First-principles data

| crystal | space group | case | functional | remark | result | experiment |
|---|---|---|---|---|---|---|
| La3CuO2S3 | Pnma | - | revPBE | - | ΔHf -2.31 eV/atom | - |
| cubic SrF2 | Fm-3m | - | revPBE+D3 | - | ε(0) 7.8 | static permittivity 6.465 (300 K, capacitance at 1 kHz) |
| Li2GeO3 | Cmc21 | - | HSE06+D3 | - | calculated min. direct gap 5.87 eV | optical gap 6.0 eV |
| ScF3 | Pm-3m | - | r2SCAN | - | ε(0) 7.4 | - |
| thio-LISICON Li4GeS4 | - | - | HSE06 | - | calculated band gap 3.67 eV | band gap 4.13 eV (orthorhombic) |
| Na2Ti2Sb2O | I4/mmm | - | MS2 | in its own antiferromagnetic order | net spin moment 0.00 μB per atom | - |
| CeMoO4Cl | Pc | - | PBE+D3 | - | unit cell dimension a 9.630 angstrom; unit-cell parameter b 5.865 angstrom; cell length c 7.628 angstrom; crystallographic angle β 90.13 degrees | - |
| tetragonal LaC2 | I4/mmm | - | PBE | - | mean atomic volume 17.1 Å³/atom | volume 16.95 Å³/atom (diffraction) |
| CdCl2 | R-3m | on the r2SCAN+rVV10 structure | r2SCAN0 | - | calculated min. direct gap 6.24 eV | band gap 6.4 eV (single crystal, near-normal-incidence reflectance) |
| rock-salt CaS | Fm-3m | - | AM05 | - | calculated min. direct gap 3.06 eV | smallest direct gap 5.3 eV |
| Pd2ZrSn | Fm-3m | - | optB88-vdW | - | unit cell dimension a 6.629 angstrom | a = 6.561 Å (cubic MnCu2Al-type full Heusler, 300 K, powder XRD) |
| rhombohedral LaAlO3 | R-3c | - | optB86b-vdW | - | second-order elastic constant C33 385 GPa; second-order elastic constant C44 114 GPa; second-order elastic constant C66 91.6 GPa | C33 411 GPa (Brillouin scattering and ultrasound), C44 121 GPa (Brillouin scattering and ultrasound), C66 93 GPa (Brillouin scattering and ultrasound) |
| tetradymite-type Sb2Te2Se | R-3m | - | PBE | - | ΔHf -0.19 eV/atom | - |
| CsGeI3 | R3m | - | HSE06, corrected for spin-orbit coupling | - | calculated band gap 1.37 eV | band gap 1.63 eV |
| MoPt2-type VPt2 | Immm | - | r2SCAN-L | - | net spin moment 0.00 μB per atom | - |
| CsCl-type TlBr | - | - | PET-OMAD, harmonic, on a structure that the potential relaxed and DFT didn't | - | long-wavelength transverse optical (TO) phonon frequency 39.4 cm-1 | zone-centre TO phonon 43 cm⁻¹ (table mostly at 300 K) |